First-principles data

crystal	symmetry	system	method	remark	result	experiment
Ag3F7Fe	Cmmm, No. 65	shear strain of +3.6% between the [100] and [001] directions	AM05	-	electronic DOS in a window of about ±0.4 eV centered on the Fermi energy 0.560 states/eV per atom; degree of spin polarisation around EF 32.07 %; max. atomic spin moment ms 3.996 μB	-
CoNi3Si4V4	Pmm2, No. 25	external pressure of 6 GPa	DFT (PBEsol)	-	electronic DOS in a window of about ±0.4 eV centered on the Fermi energy 0.637 states/eV per atom	-
Zn2In2GaGe	P1	-	DFT-LDA	-	electronic DOS in a window of about ±0.4 eV centered on the Fermi energy 0.355 states/eV per atom	-
Co15FeNi4	P4/mmm, No. 123	external pressure of 5 GPa	DFT (r2SCAN)	-	electronic DOS in a window of about ±0.4 eV centered on the Fermi energy 0.864 states/eV per atom; degree of spin polarisation around EF -68.87 %; max. atomic spin moment ms 2.804 μB	-
As6In7N	R3m, No. 160	using the In7NP6 cell parameters	DFT (r2SCAN)	-	electronic DOS in a window of about ±0.4 eV centered on the Fermi energy 0.056 states/eV per atom	-
Co3CuS4Se4	C2/m, No. 12	shear strain of +3% between the [010] and [100] directions	EV93	-	electronic DOS in a window of about ±0.4 eV centered on the Fermi energy 0.597 states/eV per atom	-
AgInSn2Te4	P2/m, No. 10	-	TM	-	electronic DOS in a window of about ±0.4 eV centered on the Fermi energy 0.371 states/eV per atom	-
Hf3N6VZr2	P3m1, No. 156	biaxial ε∥ = +2%, (0001) plane	HLE17	-	electronic DOS in a window of about ±0.4 eV centered on the Fermi energy 0.493 states/eV per atom	-
Ge3VW4	I4/mcm, No. 140	-	AM05	doubtful: the average over energy may be far from the value at the Fermi level itself, and can even change the other way	electronic DOS in a window of about ±0.4 eV centered on the Fermi energy 0.547 states/eV per atom	-
LiPd3Sr3	Cmcm, No. 63	shear strain of +1.8% between the [010] and [100] directions	hybrid DFT (HSE06)	-	electronic DOS in a window of about ±0.4 eV centered on the Fermi energy 0.351 states/eV per atom; energy relative to the unstrained structure 0.564 meV per atom; shear component of the stress tensor 0.388 GPa	-
Hf2IrPdSi2	P2_1/m, No. 11	-	optPBE-vdW	-	electronic DOS in a window of about ±0.4 eV centered on the Fermi energy 0.521 states/eV per atom	-
O49W18	P2/m, No. 10	biaxial ε∥ = +1.5%, (001) plane	r²SCAN+SOC	-	electronic DOS in a window of about ±0.4 eV centered on the Fermi energy 0.188 states/eV per atom; energy relative to the unstrained structure 8.866 meV per atom; ⟨σ∥⟩ (tension positive) 7.061 GPa	-
Cu4In2ScTi	P4/mmm, No. 123	ordered, space group P4/mmm, 33% unlike pairs	DFT (PBEsol)	-	electronic DOS in a window of about ±0.4 eV centered on the Fermi energy 0.638 states/eV per atom; total energy minus that of the P4/mmm configuration in which 100% of pairs are unlike 165.7 meV per atom	-
CrN2W	Cm, No. 8	(001) biaxial strain, ε∥ = -2.25%, ε⊥ = 0	DFT-LDA	-	electronic DOS in a window of about ±0.4 eV centered on the Fermi energy 0.634 states/eV per atom; max. atomic spin moment ms 0.969 μB	-
AuPd2Sn	Pmmm, No. 47	using the Pd2CuSn cell parameters	DFT (r2SCAN)	-	electronic DOS in a window of about ±0.4 eV centered on the Fermi energy 0.442 states/eV per atom	-
Mg4PbPd6Sn	C2/m, No. 12	-	DFT (PBEsol)	-	electronic DOS in a window of about ±0.4 eV centered on the Fermi energy 0.368 states/eV per atom	-
Se5TaW	C2/c, No. 15	-	GAM	-	electronic DOS in a window of about ±0.4 eV centered on the Fermi energy 0.649 states/eV per atom	-
In2Pu	Cmmm, No. 65	-	DFT-LDA	not the ground state	electronic DOS in a window of about ±0.4 eV centered on the Fermi energy 2.528 states/eV per atom; max. atomic spin moment ms 4.907 μB	-
Ge2Ni3Pd	P3m1, No. 156	-	DFT (PBEsol)	-	electronic DOS in a window of about ±0.4 eV centered on the Fermi energy 0.529 states/eV per atom	-
Ga3Hf2Si	Fddd, No. 70	-	DFT-LDA	-	electronic DOS in a window of about ±0.4 eV centered on the Fermi energy 0.688 states/eV per atom	-
Al8TaTi3	Cm, No. 8	-	rMS-RPBEl	-	electronic DOS in a window of about ±0.4 eV centered on the Fermi energy 0.418 states/eV per atom	-
FeCo3Ru4Ni6	Pm	-	hybrid DFT (HSE06)	doubtful: the cell isn't fully relaxed	electronic DOS in a window of about ±0.4 eV centered on the Fermi energy 0.385 states/eV per atom; degree of spin polarisation around EF -24.92 %; max. atomic spin moment ms 3.345 μB	-
Co4Si	I4/m, No. 87	FM state	DFT (r2SCAN)	-	electronic DOS in a window of about ±0.4 eV centered on the Fermi energy 0.782 states/eV per atom; degree of spin polarisation around EF -56.38 %; max. atomic spin moment ms 1.673 μB	-
Cd6SSe4Te	P3m1, No. 156	-	DFT (r2SCAN)	-	electronic DOS in a window of about ±0.4 eV centered on the Fermi energy 0.124 states/eV per atom	-
AlAuSc	P-62c, No. 190	biaxial ε∥ = -1.6%, (10-10) plane	SG4	-	electronic DOS in a window of about ±0.4 eV centered on the Fermi energy 0.426 states/eV per atom; ⟨σ∥⟩ (tension positive) -2.955 GPa	-
CaFeGe2Ir	C2, No. 5	-	DFT (r2SCAN)	-	electronic DOS in a window of about ±0.4 eV centered on the Fermi energy 0.450 states/eV per atom; degree of spin polarisation around EF -9.06 %; max. atomic spin moment ms 2.807 μB; E − E(I-4m2 ordering) -12.63 meV per atom	-
triclinic CuO4W	-	biaxial ε∥ = +2.4%, (001) plane	MS-PBEl	-	electronic DOS in a window of about ±0.4 eV centered on the Fermi energy 0.352 states/eV per atom	-
Sr2LaMn2O7	I4mm	spins alternating (110) planes	DFT (r2SCAN)	-	electronic DOS in a window of about ±0.4 eV centered on the Fermi energy 0.107 states/eV per atom; max. atomic spin moment ms 3.318 μB; energy referenced to the solution from a ferromagnetic initial guess 98.96 meV per Mn atom	Sr2LaMn2O7 (bilayer Ruddlesden-Popper, tetragonal, type-A AFM, I4/mmm): ordered moment = 2.63 μB (for Mn, 20 K, single crystal neutron diffraction)
AlGaNiPt2Ti	Amm2, No. 38	-	DFT (r2SCAN)	-	electronic DOS in a window of about ±0.4 eV centered on the Fermi energy 0.653 states/eV per atom; total energy minus that of the Pmm2 configuration in which 0% of pairs are unlike 3.970 meV per atom	-
Bi2SbZr3	Cmcm, No. 63	-3% [010] uniaxial strain	hybrid DFT (HSE06)	-	electronic DOS in a window of about ±0.4 eV centered on the Fermi energy 0.474 states/eV per atom; longitudinal stress in uniaxial tension (+) or compression (−) -6.029 GPa	-
BiSc4Se3	Fmmm, No. 69	-	DFT-LDA	-	electronic DOS in a window of about ±0.4 eV centered on the Fermi energy 0.618 states/eV per atom	-
Hf3NbO8	P-4m2	-	DFT (PBEsol)	-	electronic DOS in a window of about ±0.4 eV centered on the Fermi energy 0.297 states/eV per atom	-